| Formula | Space group | System | Functional | Result | measured |
|---|---|---|---|---|---|
| InGa4P2Sb3 | R3m | - | PBE+D3(BJ) | DOS near EF (about ±0.2 eV) 0.030 states/eV per atom | - |
| bcc molybdenum | - | - | DFT (PBEsol) | DOS near EF (about ±0.2 eV) 0.618 states/eV per atom; mean Fermi velocity ⟨vF⟩ 8.010 10⁵ m/s; free-carrier plasma energy averaged over all directions 8.818 eV; ρ × λ (directional average) 5.851 10⁻¹⁶ Ω m² | plasma energy 7.2 eV (295 K, Drude fit); Mo (Im-3m): product of resistivity and mean free path 7.7 10⁻¹⁶ Ω m² (film, 295 K, by Fuchs' model, Fuchs-Sondheimer fit of resistivity against thickness) |
| Be2TaScGa2 | P-3m1 | at 4 GPa | AM05 | DOS near EF (about ±0.2 eV) 0.382 states/eV per atom | - |
| TiTaC2 | R-3m | - | DFT (PBE) | DOS near EF (about ±0.2 eV) 0.295 states/eV per atom; mean Fermi velocity ⟨vF⟩ 6.786 10⁵ m/s | - |